Calculated properties

compound	symmetry	lab value	theory	average volume per atom [Å3/atom]
ZnCdAsI	R3m	-	r2SCAN+rVV10	28.8
molybdenum(VI) oxide	Cmcm	MoO3 (Pnma): volume 12.68 Å³/atom (diffraction)	r2SCAN	14.3